{"formula": "RbBePO4", "sg": "Pna21", "xc": "r2SCAN", "net moment [μB/atom]": 0.0}
{"formula": "Sc2V3O8", "sg": "C2/m", "xc": "HSE06", "calculated least direct gap [eV]": 1.96}
{"formula": "Y3Pd2Si3", "sg": "Cmcm", "xc": "r2SCAN", "density [g/cm³]": 5.96, "energy above competing phases [meV/atom]": 4, "cohesive energy [eV/atom]": 5.33, "states at Fermi level [per eV per atom]": 0.30}
{"formula": "La2Rh3Bi2", "sg": "#59", "xc": "Meep, on r²SCAN+rVV10", "wire-grid extinction ratio at 365 nm [dB]": 28.2, "wire-grid transmittance at 365 nm [%]": 65}
{"formula": "BiMoSbO6", "sg": "#5", "xc": "HSE06", "energy of formation [eV/atom]": -1.5}
{"formula": "Y2SiTe", "sg": "#141", "xc": "HSE06", "volume [Å³/atom]": 27}
{"formula": "NaCuZrS3", "sg": "#62", "xc": "r2SCAN", "net moment [μB/atom]": 0.0}
{"formula": "TlHfTe2(0001)", "sg": "#166", "xc": "r²SCAN+rVV10", "work function [eV]": 2.9}
{"formula": "ZrTiC(201)", "sg": "#12", "xc": "r2SCAN", "surface energy [J/m2]": 1.9}
{"formula": "ordered GeTe0.5S0.5", "sg": "#11", "xc": "r²SCAN+rVV10", "bulk modulus [GPa]": 28}
{"formula": "beta-lithium phosphate", "sg": "#31", "xc": "HSE06", "energy of formation [eV/atom]": -2.5, "expt.": "formation enthalpy -2096 kJ/mol (powder, 298.15 K, evaluated thermochemical data)"}
{"formula": "Ag2SiS3", "sg": "P21/c", "xc": "r2SCAN", "calculated band gap [eV]": 1.9}
{"formula": "pyrochlore Mn2In2O7", "case": "gap: HSE06, wavelength: 589, thickness: 200", "xc": "r²SCAN+U", "calculated Kane energy of the transition across the least direct gap [eV]": 0.00}
{"formula": "body-centered tetragonal indium(103)", "xc": "r2SCAN", "surface energy [J/m2]": 0.4, "expt.": "In (I4/mmm): mean surface energy 0.63 J/m² (generally measured just below the melting point)"}
{"formula": "HfTiZnN", "sg": "#63", "xc": "r2SCAN", "density [g/cm³]": 9.30, "energy above competing phases [meV/atom]": -13, "cohesive energy [eV/atom]": 5.51, "states at Fermi level [per eV per atom]": 0.44}
{"formula": "ScHfSb", "sg": "#129", "xc": "Meep, on r²SCAN", "wire-grid extinction ratio at 248 nm [dB]": 31.7, "wire-grid transmittance at 248 nm [%]": 45}
{"formula": "Mn2Rh", "sg": "#139", "xc": "r2SCAN", "net moment [μB/atom]": 0.0}
{"formula": "NbO2I", "sg": "#62", "xc": "HSE06", "calculated least direct gap [eV]": 1.94}
{"formula": "Cu2ZnSnS4", "sg": "I-4", "xc": "r2SCAN", "density [g/cm³]": 4.60, "energy above competing phases [meV/atom]": 2, "cohesive energy [eV/atom]": 3.62, "expt.": "density 4.56 g/cm³ (kesterite)"}
{"formula": "Nd3MnBi5", "sg": "#193", "xc": "PBEsol", "density [g/cm³]": 10.22, "energy above competing phases [meV/atom]": 125, "states at Fermi level [per eV per atom]": 0.51}
{"formula": "BaZnOTe", "sg": "#63", "xc": "r2SCAN", "shear modulus [GPa]": 29, "Young's modulus [GPa]": 72}
{"formula": "In3MoO7", "sg": "#4", "xc": "r²SCAN+U", "shear modulus [GPa]": 71, "Young's modulus [GPa]": 186}
{"formula": "ZnInSbTe", "sg": "#160", "case": "temperature: 300, mass of: Sb, mass: 74.9", "xc": "Boltzmann equation in r²SCAN+rVV10, with Sb's mass set to 74.9", "mean lattice thermal conductivity at 300 K by the Boltzmann equation in r2SCAN, with one element's mass changed [W/(m K)]": 7.76, "lattice thermal conductivity in its best direction at 300 K by the Boltzmann equation in r2SCAN, with one element's mass changed [W/(m K)]": 7.79, "lattice thermal conductivity in its worst direction at 300 K by the Boltzmann equation in r2SCAN, with one element's mass changed [W/(m K)]": 7.74, "ratio of the best direction's lattice thermal conductivity to the worst's at 300 K by the Boltzmann equation in r2SCAN, with one element's mass changed": 1.01, "mean lattice thermal conductivity with one isotope of each element at 300 K by the Boltzmann equation in r2SCAN, with one element's mass changed [W/(m K)]": 7.88, "mean width of the phonons, as a share of their frequency, at 300 K by the Boltzmann equation in r2SCAN, with one element's mass changed [%]": 1.62}
{"formula": "Ho5S7", "sg": "#12", "xc": "r2SCAN", "shear modulus [GPa]": 44, "Young's modulus [GPa]": 112}
{"formula": "MgHgIn(10-10)", "sg": "#189", "xc": "r2SCAN", "surface energy [J/m2]": 0.6}
{"formula": "MgBeSn2P4", "sg": "I-4", "xc": "DD-r²SCANH with spin-orbit coupling", "excess of the least direct gap over the band gap by DD-r2SCANH [eV]": 0.08}
{"formula": "AlGeTe3", "sg": "#148", "xc": "r²SCAN, of the electrons alone, at long wavelengths", "birefringence": 0.979, "refractive index": 3.280}
{"formula": "YSc(BO3)2", "sg": "R-3", "xc": "r²SCAN with independent particles and HSE06's gap, where absorption reaches 1 per μm", "photon energy at which absorption reaches 1 per μm [eV]": 6.67}
{"formula": "Na2ZnSi3O8", "sg": "#4", "xc": "HSE06", "calculated band gap [eV]": 5.9}
{"formula": "magnesium cobaltite (MgCo2O4)", "sg": "#227", "xc": "r2SCAN", "lattice thermal conductivity along a at 300 K by the Boltzmann equation in r2SCAN [W/(m K)]": 64.22, "lattice thermal conductivity along b at 300 K by the Boltzmann equation in r2SCAN [W/(m K)]": 64.22, "lattice thermal conductivity along c at 300 K by the Boltzmann equation in r2SCAN [W/(m K)]": 64.22, "free path beyond which half of the heat is carried at 300 K by the Boltzmann equation in r2SCAN [nm]": 199.3, "mean lattice thermal conductivity with one isotope of each element at 300 K by the Boltzmann equation in r2SCAN [W/(m K)]": 64.98, "share of the heat-carrying phonons' scattering that is by four-phonon collisions at 300 K by the Boltzmann equation in r2SCAN [%]": 2.0}
{"formula": "In2BiTe", "sg": "#166", "case": "pH: 7", "xc": "a Pourbaix diagram (r²SCAN+rVV10, with tabulated energies of ions and oxides)", "driving force to decompose in water at pH 7 and 1.23 V [eV per atom]": 3.80, "share of its atoms other than O and H that dissolve or leave as gas at pH 7 and 1.23 V [%]": 0.00, "volume of the solids with oxygen that it turns into at pH 7 and 1.23 V, over its own": 1.4}
{"formula": "Sc5Mg4", "sg": "#139", "xc": "r2SCAN", "energy of formation [eV/atom]": 0.0}